Within DFT-PBEsol, Na₃Cu₃P₂ [Pmmm, orthorhombic] is found to have an atomic volume of 21.8 Å³/atom. ScGaAl2O6 [R3] (R3 order with 38% unlike pairs) was studied in DFT-PBEsol, where its atomic volume equals 9.5 Å³/atom. Within DFT-PBE, SnCdSe₂ [P4/mmm, tetragonal] (under uniaxial strain of +2.4% in the [001] direction) is found to have an atomic volume of 26.0 Å³/atom. Ru4Co [R-3m] (-1.2% biaxial strain in the (0001) plane) was studied in DFT-PBE, where its atomic volume equals 13.1 Å³/atom. 4H-silicon carbide [P6₃mc, hexagonal] was studied in DFT-PBEsol, where its atomic volume equals 10.4 Å³/atom. In the lab, SiC (R3m) shows a volume of 10.33 Å³/atom (diffraction). Within DFT-PBE, kieserite-type H₂CoSeO₅ (under biaxial strain of -3% in the (001) plane) is found to have an atomic volume of 10.7 Å³/atom. Within rev-vdW-DF2, SbBP2 [P3m1] is found to have an atomic volume of 20.0 Å³/atom. Within DFT-PBE, NaCl-type aluminum arsenide (under biaxial strain of -1.5% in the (001) plane) is found to have an atomic volume of 18.3 Å³/atom. Measurements on unstrained AlAs (F-43m) find a volume of 22.67 Å³/atom (diffraction). Within PET-OMat-S (machine-learned potential), PbHg2SSe2 [P-3m1] is found to have an atomic volume of 25.3 Å³/atom. Heusler MnFe₂Al [Fm-3m, cubic] was studied in MACE-MPA-0 (machine-learned potential), where its atomic volume equals 11.6 Å³/atom. Sc₂Al₃BN₆ [P3m1, trigonal] was studied in DFT-PBE, where its atomic volume equals 11.2 Å³/atom. Within PBE+D3(BJ), ordered Hf₀.₆Zr₀.₄STe [P3m1, trigonal] (under biaxial strain of +1.5% in the (0001) plane) is found to have an atomic volume of 25.7 Å³/atom. ZrWCB [R3m] was studied in DFT-PBE, where its atomic volume equals 12.1 Å³/atom. ordered In₀.₅Ga₀.₅N [P-4m2, tetragonal] (under uniaxial strain of +1.5% in the [001] direction) was studied in GFN1-xTB (tight binding), where its atomic volume equals 14.9 Å³/atom. Within DFT-PBEsol, copper dialuminide [I4/mmm, tetragonal] is found to have an atomic volume of 14.3 Å³/atom. As measured, CuAl2 (I4/mcm) has a volume of 14.96 Å³/atom (diffraction). ordered PtCoGe₀.₅Si₁.₅ [Pm, monoclinic] was studied in PET-OMat-S (machine-learned potential), where its atomic volume equals 13.8 Å³/atom. Within SevenNet-l3i5+D3(BJ) (machine-learned potential), ZrSnSSe₃ [P3m1, trigonal] (under biaxial strain of -2.4% in the (0001) plane) is found to have an atomic volume of 24.0 Å³/atom. Within PET-OMat-S (machine-learned potential), hexagonal Mg₂Ni [P6₂22, hexagonal] (under biaxial strain of -1.2% in the (11-20) plane) is found to have an atomic volume of 16.7 Å³/atom. Experimentally, unstrained Mg2Ni (P6222) has a volume of 17.17 Å³/atom (diffraction). IrCu [P-6m2, hexagonal] was studied in DFT-PBE, where its atomic volume equals 13.5 Å³/atom. Within DFT (LDA), CdS [P-6m2] is found to have an atomic volume of 19.8 Å³/atom. When CdS (F-43m) is measured, the volume is 24.81 Å³/atom (diffraction). ordered GeS₀.₁₂₅Se₀.₈₇₅ [Pm, monoclinic] (under uniaxial strain of +2.4% in the [010] direction) was studied in rev-vdW-DF2, where its atomic volume equals 23.4 Å³/atom. Within PET-OMat-S (machine-learned potential), Hf₃Nb₃Al₆C₁₀ [P3m1, trigonal] (external pressure of 10 GPa) is found to have an atomic volume of 11.2 Å³/atom. Within SevenNet-l3i5 (machine-learned potential), Ba₄HfO₆ [R-3c, rhombohedral] (under uniaxial strain of +0.5% in the [0001] direction) is found to have an atomic volume of 19.0 Å³/atom. Nb₃VO₈ [C2/m, monoclinic] was studied in SevenNet-l3i5 (machine-learned potential), where its atomic volume equals 12.2 Å³/atom. MoNi4 [I4/m] (+1.5% biaxial strain in the (001) plane) was studied in DFT-PBE, where its atomic volume equals 11.8 Å³/atom. In the lab, unstrained MoNi4 (I4/m) shows a volume of 11.66 Å³/atom (diffraction). ordered YSc₀.₅Al₀.₅N₂ [R-3m, rhombohedral] (under biaxial strain of +1% in the (10-10) plane) was studied in DFT-r2SCAN, where its atomic volume equals 12.4 Å³/atom. Within vdW-DF2, scandium tantalate [I-4m2, tetragonal] is found to have an atomic volume of 14.0 Å³/atom. ordered In₀.₇₅Ga₀.₂₅P₀.₂₅Sb₀.₇₅ [Pmm2, orthorhombic] (under biaxial strain of +1.5% in the (001) plane) was studied in DFT-PBEsol, where its atomic volume equals 31.1 Å³/atom. HfTa₃NbC₅ [I4mm, tetragonal] (under biaxial strain of +1.5% in the (100) plane) was studied in SevenNet-l3i5 (machine-learned potential), where its atomic volume equals 11.8 Å³/atom. Within DFT (LDA), ZnSnO₂ [P4mm, tetragonal] is found to have an atomic volume of 14.6 Å³/atom. TiCoRu3Si10 [R3m] was studied in DFT-PBE, where its atomic volume equals 15.0 Å³/atom. Within DFT-PBEsol, ordered Cd₀.₅Zn₀.₅WO₄ [P2, monoclinic] (external pressure of 5 GPa) is found to have an atomic volume of 11.4 Å³/atom.